We ran HSEsol on Se incorporated on the I sublattice in Na₃Cl₂I (P-3m1) (under +2.4% of biaxial strain in the (0001) plane (on the ordered crystal's own axes), 1 in 4) and found that its calculated largest energy gap near the Fermi level is 2.955 eV, its calculated E_gap (HOMO-LUMO) is 0.000 eV and its largest local magnetic moment (spin contribution) is 0.497 μ_B.

We ran DFT (PBE) on orthorhombic perovskite BaTiO₃ (under +0.5% of biaxial strain in the (001) plane) and found that its calculated largest energy gap near the Fermi level is 2.344 eV and its calculated E_gap (HOMO-LUMO) is 2.344 eV. Experiment gives unstrained BaTiO3 (tetragonal, P4mm) a band gap of 3.3 eV.

When In incorporated on the Cd sublattice in CdCl₂ (P-4m2) (1 in 8) is calculated with mBJ, the calculated largest energy gap near the Fermi level is 3.084 eV and the calculated E_gap (HOMO-LUMO) is 1.005 eV. When undoped CdCl2 (phase not stated) is measured, the band gap is 6.7 eV (35 K, approximate, onset of interband transition above exciton peak, reflectance).

We ran HSE06@PBE on CsAuSe (Cmcm) and found that its calculated largest energy gap near the Fermi level is 2.502 eV and its calculated E_gap (HOMO-LUMO) is 2.502 eV.

We ran DFT (PBE) on a neutral S antisite on the W site (next to 5 S and 1 Se) in a sheet of W₂MoS₅Se (27-atom cell) (remark: doubtful) and found that its calculated largest energy gap near the Fermi level is 0.423 eV.

We ran r2SCAN meta-GGA on a neutral Hg vacancy defect in ordered Hg₀.₅Zn₀.₅S (P3m1) (36-atom cell) and found that its calculated largest energy gap near the Fermi level is 1.089 eV and its calculated E_gap (HOMO-LUMO) is 0.000 eV.

We ran r²SCAN+D4 on Sb incorporated on the Bi sublattice in cubic Li₃Bi (Fm-3m) (1 in 8) and found that its calculated largest energy gap near the Fermi level is 0.720 eV and its calculated E_gap (HOMO-LUMO) is 0.720 eV. In experiments on undoped Li3Bi (Fm-3m), the band gap is 0.7 eV (thermal gap).

When Bi incorporated on the Ge sublattice in ordered Ge₁.₅Si₁.₅N₄ (P-6) (1 in 6) is calculated with r²SCAN+rVV10, the calculated largest energy gap near the Fermi level is 0.977 eV and the calculated E_gap (HOMO-LUMO) is 0.104 eV.

When Cd6S5Se (Cm) is calculated with SCAN, the calculated largest energy gap near the Fermi level is 1.346 eV and the calculated E_gap (HOMO-LUMO) is 1.346 eV.

When Zr incorporated on the Sc sublattice in YSc₂AlN₄ (C2/m) (under +1% of biaxial strain in the (100) plane ({0001} on the underlying hexagonal axes), 12.5% Zr) is calculated with DFT (PBE), the calculated largest energy gap near the Fermi level is 0.430 eV and the calculated E_gap (HOMO-LUMO) is 0.000 eV.

When In incorporated on the Zn sublattice (site 2 of 2) in ordered Mg₀.₅Zn₀.₅O (C2/m) (1 in 9) is calculated with DFT (PBEsol), the calculated largest energy gap near the Fermi level is 1.825 eV and the calculated E_gap (HOMO-LUMO) is 0.000 eV. In experiments on Mg0.5Zn0.5O (alloy), the band gap is 4.5 eV (film).

We ran r2SCAN meta-GGA on a neutral Zn vacancy defect (site 3 of 5) in CdZn₅O₆ (P3m1) (48-atom cell) (remark: doubtful: the moment doesn't fit the electron count, so bands are partly filled on this k-mesh) and found that its calculated largest energy gap near the Fermi level is 0.502 eV and its calculated E_gap (HOMO-LUMO) is 0.000 eV.

When a neutral O vacancy in ZnAl2O4 spinel (Fd-3m) (28-atom cell) is calculated with HSE06@PBE, the calculated largest energy gap near the Fermi level is 3.757 eV and the calculated E_gap (HOMO-LUMO) is 3.757 eV.

When Sb substituting for Se in Mg6S5Se (P3m1) (1 in 4) is calculated with mBJ (remark: doubtful: the moment doesn't fit the electron count, so bands are partly filled on this k-mesh), the calculated largest energy gap near the Fermi level is 2.237 eV and the calculated E_gap (HOMO-LUMO) is 0.000 eV.

When N substituting for O (2-fold site) in CrZrO3 (Pnma) (4.17% N) is calculated with r2SCAN meta-GGA (remark: not the ground state), the calculated largest energy gap near the Fermi level is 0.347 eV and the calculated E_gap (HOMO-LUMO) is 0.000 eV.

When Hg incorporated on the Al sublattice (site 2 of 4) in ordered AlAs₀.₈₇₅Sb₀.₁₂₅ (C2) (1 in 16) is calculated with LAK, the calculated largest energy gap near the Fermi level is 1.726 eV and the calculated E_gap (HOMO-LUMO) is 0.000 eV.

When InGaAl₂N₄ (I-4) is calculated with DFT (PBE), the calculated largest energy gap near the Fermi level is 1.946 eV and the calculated E_gap (HOMO-LUMO) is 1.946 eV.

We ran PBE0@PBE on Sn incorporated on the Ge sublattice in ordered Ge₀.₅Si₀.₅O₂ (Cmmm) (1 in 4) and found that its calculated largest energy gap near the Fermi level is 5.085 eV and its calculated E_gap (HOMO-LUMO) is 5.085 eV.

We ran HSE06@PBE on a neutral Sn antisite on the Si site (site 1 of 2) in ordered Sn₀.₅Si₀.₅C (P3m1) (32-atom cell) and found that its calculated largest energy gap near the Fermi level is 2.043 eV and its calculated E_gap (HOMO-LUMO) is 2.043 eV.

When In3GaAl2As6 (P3m1) is calculated with r2SCAN meta-GGA, the calculated largest energy gap near the Fermi level is 0.463 eV and the calculated E_gap (HOMO-LUMO) is 0.463 eV.

We ran BLYP on O incorporated on the N sublattice (site 4 of 4) in YSc₂N₃ (P2/m) (1 in 12) and found that its calculated largest energy gap near the Fermi level is 0.256 eV and its calculated E_gap (HOMO-LUMO) is 0.000 eV.

When ordered In₀.₅Ga₀.₅P (P3m1) is calculated with WC, the calculated largest energy gap near the Fermi level is 0.558 eV and the calculated E_gap (HOMO-LUMO) is 0.558 eV. Experimentally, In0.5Ga0.5P (alloy, F-43m) has a band gap of 1.9 eV (298 K, direct, random alloy (disordered Ga/In)).

When BiF5 (I4/m) is calculated with HSEsol (remark: doubtful), the calculated largest energy gap near the Fermi level is 3.885 eV.

We ran optB86b-vdW on P incorporated on the Se sublattice in ordered CdSe₀.₂₅Te₀.₇₅ (R3m) (1 in 4) and found that its calculated largest energy gap near the Fermi level is 0.421 eV and its calculated E_gap (HOMO-LUMO) is 0.000 eV.

We ran r2SCAN meta-GGA on a 2D slab of GeSc₂Te₄ and found that its calculated largest energy gap near the Fermi level is 1.141 eV and its calculated E_gap (HOMO-LUMO) is 1.141 eV.

We ran HSE06@PBE on N substituting for O (3-fold site) in Rb2Al2As2O7 (Imm2) (7.14% N) (remark: doubtful) and found that its calculated largest energy gap near the Fermi level is 2.592 eV.

When K₅RbS₆ (Amm2) is calculated with PBEsol0, the calculated largest energy gap near the Fermi level is 3.310 eV and the calculated E_gap (HOMO-LUMO) is 3.310 eV.

When Cd₃Mn₂Te₅ (Cm) is calculated with DFT (PBE), the calculated largest energy gap near the Fermi level is 0.318 eV and the calculated E_gap (HOMO-LUMO) is 0.318 eV.

We ran DFT (PBE) on a neutral In antisite on the Al site in MgInAlO₄ (R3m) (28-atom cell) and found that its calculated largest energy gap near the Fermi level is 2.337 eV and its calculated E_gap (HOMO-LUMO) is 2.337 eV.

When a neutral I vacancy defect in LiIO₃ (P3) (30-atom cell) is calculated with HSE06 hybrid DFT, the calculated largest energy gap near the Fermi level is 1.919 eV, the calculated E_gap (HOMO-LUMO) is 0.000 eV, the net spin magnetisation per cell is 1 μ_B and the largest local magnetic moment (spin contribution) is 0.094 μ_B. Measurements on undoped LiIO3 (P63) find a band gap of 4.0 eV (room-temperature experimental gap).

When Al incorporated on the In sublattice in ordered In₀.₂₅Ga₀.₇₅Se (P3m1) (1 in 4) is calculated with PBEsol+D3, the calculated largest energy gap near the Fermi level is 0.700 eV and the calculated E_gap (HOMO-LUMO) is 0.700 eV.

We ran HSE06 hybrid DFT on lithium niobite (LiNbO₂) (under +1% of biaxial strain in the (0001) plane) and found that its calculated largest energy gap near the Fermi level is 2.289 eV and its calculated E_gap (HOMO-LUMO) is 2.289 eV.